Computed values

Compound & Space group & System & Functional & Remark & Result & experimental value \\
\hline
zinc monoxide & - & - & DFT (PBEsol) & - & bulk modulus 147 GPa & bulk modulus = 142.56 GPa (wurtzite, single crystal, 298 K, adiabatic, Hill average, ultrasonic pulse) \\
CsKH2F4 & No. 97 & - & DFT-LDA & doubtful: it includes the strain energy of another functional's geometry & energy of formation -2.5 eV/atom & - \\
RhAl & R-3m & - & DFT (PBE) & - & volume 14 Å³/atom & - \\
AlB2N3 & No. 36 & - & DFT-LDA & - & mean electron mass 0.46 m_e & - \\
gallium(III) antimonide & - & - & r2SCAN+D3(BJ) & - & volume 28 Å³/atom & - \\
AuGa2 & No. 225 & +3% biaxial strain in the (001) plane & r2SCAN meta-GGA & - & calculated band gap 0.0 eV & unstrained AuGa2 (CaF2 type, Fm-3m): band gap = 0 eV (a metal, no gap) \\
zincblende boron monophosphide & No. 216 & +0.75% uniaxial strain along [111] & GFN1-xTB (tight binding) & - & volume 12 Å³/atom & unstrained BP (F-43m): volume = 11.68 Å³/atom (diffraction) \\
AlPSe4 & No. 82 & - & PET-OMat-S (machine-learned potential) & - & elastic constant C44 15.28 GPa; Poisson's ratio (Hill average) 0.239; longitudinal speed of sound in a polycrystal 2.763 km/s; transverse speed of sound in a polycrystal 1.617 km/s; elastic Debye temperature 175.9 K & - \\
TiPdGe & No. 216 & at 20 GPa & GW (G0W0@PBE) & - & calculated band gap 1.0 eV & - \\
2H delafossite copper indium oxide & - & at 8 GPa & GW (G0W0@PBE) & - & calculated smallest direct gap 2.155 eV & - \\
NaAlGe & No. 129 & - & DFT (PBEsol) & - & density 3.221 g/cm³; mean distance to the nearest neighbour 2.777 Å; lattice constant a 4.145 Å; lattice constant c 7.357 Å; mean distance from the Ge site to its 4 nearest neighbours 2.608 Å & a = 4.163, c = 7.415 Å (anti-PbFCl type, tetragonal, XRD) \\
B11 TiAu & No. 129 & - & PET-OMAD-S (machine-learned potential) & - & volume 16 Å³/atom & TiAu (Pm-3m): volume = 17.23 Å³/atom (diffraction) \\